Computed values

In experiments on unstrained CaSe (NaCl type, Fm-3m), the band gap is 3.85 eV (single crystal, 2 K, indirect, X conduction band to Gamma valence band). Calculations on CaSe (calcium selenide) (space group Fm3̄m) (on the lattice of PbSe) with HSE06 yield a theoretical electronic band gap of 3.22 eV.
Experiment gives Ti5Sn3 (P63/mcm) a volume of 19.13 Å³/atom (diffraction). Calculations on the Ti-Sn compound Ti₅Sn₃ (space group P6₃/mcm) with MACE-MPA-0 (machine-learned potential) yield a mean atomic volume of 19.2 Å³/atom.